Calculated properties

PBEsol run on Al₆Ag₂NiMo (space group Amm2, no. 38), under uniaxial strain of -2% in the [100] direction finished: density of states within about 0.2 eV of the Fermi level = 0.338 states/eV per atom, energy relative to the unstrained cell = 2.149 meV/atom, uniaxial stress, positive in tension = -2.427 GPa
MACE-MPA-0 (machine-learned potential) run on LuSnO (space group P4/nmm) finished: elastic constant C44 = 13.59 GPa, Poisson's ratio (Hill average) = 0.339, longitudinal speed of sound in a polycrystal = 3.514 km/s, transverse speed of sound in a polycrystal = 1.734 km/s, elastic Debye temperature = 216.5 K
r2SCAN run on UAsTe (space group P4/nmm, no. 129) finished: transverse speed of sound in a polycrystal = 2.055 km/s, elastic Debye temperature = 228.8 K
r2SCAN run on TiCo2IrSi5 (space group P3m1), -1% biaxial strain in the (0001) plane finished: strain normal to the (0001) plane = 1.232 %
r2SCAN run on CrRhTlO₆ (space group P312, no. 149) (remark: doubtful) finished: volume = 11.6 Å³/atom
AM05 run on AlAgMg₂ (space group P6₃/mmc, no. 194), same cell size and shape as Mg₂CuAl finished: density of states within about 0.2 eV of the Fermi level = 0.285 states/eV per atom
PBEsol run on Gd2B3C2 (space group Cmmm), +0.75% uniaxial strain along [001] finished: net moment = 2.02 μB/atom
PBEsol run on orthorhombic perovskite magnesium titanium trioxide (space group Pnma, no. 62) finished: elastic Debye temperature = 809.8 K; vs lab value: MgTiO3 (R-3): Debye temperature 687 K (from elastic constants, from the density and sound velocities measured by Liebermann)